Calculated properties

At the WC level, Al4NP2Sb (P-4m2) (+1.6% biaxial strain in the (110) plane) (remark: doubtful: the gap is so narrow that the bands may be crossed or inverted) shows a computed bandgap energy of 0.12 eV. According to r²SCAN, F6K2LuNa (I4/m) has a computed bandgap energy of 6.38 eV. In the lab, unstrained Mg2Si (cubic, Fm-3m) shows a band gap of 0.77 eV. At the PBEsol level, Mg2Si (Fm-3m) (-3.6% uniaxial strain along [001]) shows a computed bandgap energy of 0.00 eV. At the HSE06 level, Sr2ScNbO6 (C2/m) (+1.2% shear strain between [001] and [010]) shows a computed bandgap energy of 4.52 eV. At the GW (G0W0@r²SCAN) level, ClFeNaO6 (P312) shows a computed bandgap energy of 1.74 eV. At the optB86b-vdW level, Al2GaZr (P4/mmm) (lattice fixed to that of ZrZn2Ga) shows a computed bandgap energy of 0.00 eV. At the TPSSh level, CCa2Cl2N2 (C2/m) shows a computed bandgap energy of 5.67 eV. In the lab, unstrained CuAlSe2 (I-42d) shows a band gap of 2.61 eV (diffuse reflectance). At the sX-LDA level, CuAu-ordered copper aluminium diselenide (+1.6% uniaxial strain parallel to [110]) shows a computed bandgap energy of 1.81 eV. According to HSE06, strontium peroxide (C2/c) has a computed bandgap energy of 5.08 eV. At the HSE06 level, AgO5SSc (C2/c) shows a computed bandgap energy of 4.34 eV. At the LC-ωPBE level, Ga4P3Sb (Amm2) shows a computed bandgap energy of 5.44 eV. At the r²SCAN level, Cl4OOsTl (C2/m) (+2% equibiaxial strain in (100)) shows a computed bandgap energy of 0.00 eV.